According to HSE06 hybrid DFT, Sr₂BiNbO₆ (space group C2/m) has a volume of 15 Å³ per atom.
According to HSE06 hybrid DFT, ZrCrSb (space group Pnma) (uniaxial [010] strain of -0.8%) has a net magnetic moment of 0.0 μB per atom.
According to mBEEF, TiCu3 (space group Pm-3m) (on the lattice of TiPd3) has a calculated band gap of 0.0 eV.
At the MACE-MPA-0 (machine-learned potential) level, Sr3Ga2Se6 (space group I4/mmm) shows an elastic constant C11 of 47.25 GPa, an elastic constant C12 of 47.84 GPa, an elastic constant C13 of 26.41 GPa, an elastic constant C33 of 83.71 GPa and an elastic constant C44 of -1.95 GPa.
At the r²SCAN+D4 level, CO₂-III (space group Cmce) (+2.25% biaxial strain parallel to (010)) shows an energy relative to the unstrained cell of 0.736 meV/atom and a mean in-plane stress, positive in tension of 0.357 GPa.
At the r²SCAN+rVV10 level, WTi₂S₂Se₂Te₂ (space group P3m1) (constrained to the WMo₂S₂Se₂Te₂ lattice) shows a density of states within about 0.4 eV of the Fermi level of 0.534 states/eV per atom.
At the r²SCAN+SOC level, TaAu3 (space group Fm-3m) shows a volume of 17 Å³ per atom.
At the r2SCAN meta-GGA level, PbHg₄S₃Se₂ (space group Imm2) shows a hole mass (harmonic mean over directions) of 0.167 m_e.
When unstrained AgAlSe2 (I-42d) is measured, the volume is 23.83 Å³/atom (diffraction). According to r2SCAN meta-GGA, chalcopyrite AgAlSe₂ (-1% biaxial strain parallel to (001)) has a volume of 24 Å³ per atom.
At the r²SCAN+D3(BJ) level, Ti2SiAsTe2 (space group P-4m2) shows a formation energy of -0.7 eV per atom.
According to DFT (PBEsol), Cu₅Co₆Ga (space group Cmmm) has a density of states within about 0.4 eV of the Fermi level of 1.128 states/eV per atom, a spin polarisation near the Fermi level of -70.96 %, a shear modulus (Hill average) of 66.14 GPa, a Young's modulus (Hill average) of 178.0 GPa, a largest spin moment on one atom of 1.569 μB and a Poisson's ratio (Hill average) of 0.346.
According to HSE06+D3, Ge₂S₃H₂ (space group R-3) has a lattice constant a of 9.840 Å, a lattice constant c of 21.80 Å, a density of 2.654 g/cm³, a mean distance to the nearest neighbour of 1.819 Å, a shortest distance from H to its first shell of neighbours of 1.519 Å and a longest distance from H to its first shell of neighbours of 1.526 Å.
According to DFT (PBEsol), WPt₆Sn (space group P4/mmm) (remark: without LO-TO splitting) has a highest zone-center phonon frequency of 181 cm⁻¹.
According to HSE06+D3(BJ), C₆H₁₄O₅ (space group C2) (external pressure of 1.5 GPa) has a calculated band gap of 7.5 eV.
According to DFT-LDA, Zr₂TiPt₄Si₄ (space group Immm) has a density of states within about 0.4 eV of the Fermi level of 0.414 states/eV per atom.
According to rVV10, C₂H₈MnN₂O₄Te₂ (space group P2₁/c) (external pressure of 8 GPa) has a volume of 11 Å³ per atom.